Calculated properties

Compound  Space group  Case  Functional  Remark  Result  expt.
tricopper arsenide (Cu<sub>3</sub>As)  Pm-3m  (110) surface  r2SCAN  -  surface energy 0.94 J/m2  -
cubic CdO2  Pa-3  -  PBE0  -  formation energy -0.53 eV/atom  -
MnCo<sub>2</sub>Ga<sub>4</sub>  R-3m  -  r2SCAN  -  ratio of the second-greatest to the greatest of the three principal plasma energies 1; share of sunlight that a flat surface absorbs 46 %; transmittance of daylight through a film 200 nm thick 0.00 %; plasmonic quality −ε1/ε2 at 555 nm 0.00; reflectance at 555 nm 45 %; contrast of the reflectance between polarisations at 555 nm 13 points  -
ordered Hf<sub>0.75</sub>Ti<sub>0.25</sub>SnO<sub>3</sub>(100)  Pm  -  r2SCAN  may be polar  surface energy 0.77 J/m2  -
CaMgAl  Cmcm  -  r2SCAN  -  net magnetic moment 0.00 μB/atom  -
HfVO<sub>4</sub>  Cmmm  -  HSE06  -  calculated least direct gap 2.87 eV  -
K<sub>2</sub>Si<sub>2</sub>S<sub>5</sub>(11-1)  C2/c  -  r2SCAN+rVV10  -  surface energy 0.31 J/m2  -
ordered CuGaTe<sub>1.5</sub>S<sub>0.5</sub>  C2  -  AMSET without the carriers' screening of phonons (r2SCAN's bands fitted to HSE06's, with spin-orbit coupling)  -  share of polar phonons in the pure crystal's scattering of holes at 600 K 92 %; ratio of the best axis's peak power factor with holes at 600 K by AMSET to the worst axis's at that doping 1.2; peak power factor with holes at 600 K by AMSET along the best axis 28.0 μW/(cm K²); conductivity with 10¹⁹ holes per cm³ at 600 K by AMSET 68 S/cm; mobility with 10¹⁹ holes per cm³ at 600 K by AMSET 42 cm²/(V s)  -
ThNF  R-3m  -  Boltzmann equation in r2SCAN  -  share of the lattice thermal conductivity that is tunnelling between modes at 300 K by the Boltzmann equation in r2SCAN 1.85 %; ratio of the best direction's lattice thermal conductivity to the worst's at 300 K by the Boltzmann equation in r2SCAN 2.20; lattice thermal conductivity in its worst direction at 300 K by the Boltzmann equation in r2SCAN 4.70 W/(m K); mean width of the phonons, as a share of their frequency, at 300 K by the Boltzmann equation in r2SCAN 1.63 %; mean lattice thermal conductivity in r2SCAN at 300 K 8.47 W/(m K)  -
Ag2SeO4  Fddd  -  r2SCAN+rVV10  -  calculated band gap 0.74 eV  -
KIn<sub>2</sub>Sn<sub>3</sub>  P-3m1  -  r2SCAN+rVV10  -  bulk modulus 24 GPa  -
indium antimonate (InSbO<sub>4</sub>)  P2/c  -  r2SCAN  -  lattice thermal conductivity along a at 300 K by the Boltzmann equation in r2SCAN 17.58 W/(m K); lattice thermal conductivity along b at 300 K by the Boltzmann equation in r2SCAN 14.41 W/(m K); lattice thermal conductivity along c at 300 K by the Boltzmann equation in r2SCAN 19.48 W/(m K); free path beyond which half of the heat is carried at 300 K by the Boltzmann equation in r2SCAN 67.5 nm; mean lattice thermal conductivity with one isotope of each element at 300 K by the Boltzmann equation in r2SCAN 17.27 W/(m K); share of the heat-carrying phonons' scattering that is by four-phonon collisions at 300 K by the Boltzmann equation in r2SCAN 3.3 %  -
ScHfN<sub>2</sub>  R-3m  -  r2SCAN  -  spin polarisation of the current, negative for the minority spin 0.00 %; lowest plasma frequency of any direction 6.54 eV; highest plasma frequency of any direction 6.81 eV; resistivity times mean free path 10.8 10⁻¹⁶ Ω m²; resistivity times mean free path, along the best axis 10.2 10⁻¹⁶ Ω m²; resistivity times mean free path, along the worst axis 11.2 10⁻¹⁶ Ω m²  -
Ba2YF7  C2/c  (11-1) surface  r2SCAN  -  ionization energy 7.51 eV  -
Nb4Ru  R-3m  (12-35) surface  r2SCAN  -  surface energy 2.71 J/m2  -
columbite-type magnesium niobate  -  -  HSE06  -  calculated least direct gap 5.20 eV  optical gap = 4.2 eV (single crystal, 15 K, optical absorption edge)
GeAs<sub>4</sub>Te<sub>7</sub>(10-13)  P-3m1  -  r2SCAN+D4  -  surface energy 0.32 J/m2  -
CsCl-type osmium monosilicide(110)  -  -  r2SCAN  -  work function 5.10 eV  -
TmCu2Ge2  I4/mmm  -  r2SCAN+rVV10  -  width of the hyperbolic range of photon energy 0.00 eV; chroma C* 4; lightness L* 75; redness a* 4; yellowness b* 1; least plasma energy over polarisations 4.33 eV  -
Cu2SiS3  Cmc21  -  r2SCAN+rVV10  -  density 4.03 g/cm³; energy above competing phases 6 meV/atom; cohesive energy 4.27 eV/atom  density = 3.81 g/cm³ (high-temperature form)
galena (lead sulfide)  -  (311) surface  r2SCAN+rVV10  -  surface energy 0.48 J/m2  -
zinc cyanamide (ZnCN<sub>2</sub>)  I-42d  -  r2SCAN  -  density 3.35 g/cm³; energy above competing phases -131 meV/atom; cohesive energy 4.81 eV/atom  -
BaWN<sub>3</sub>(010)  C2/m  -  r2SCAN  -  surface energy 0.79 J/m2  -
SrBi2O6  P-31m  -  HSE06 with spin-orbit coupling where it matters, over all directions  -  mean electron effective mass 0.43 m_e  -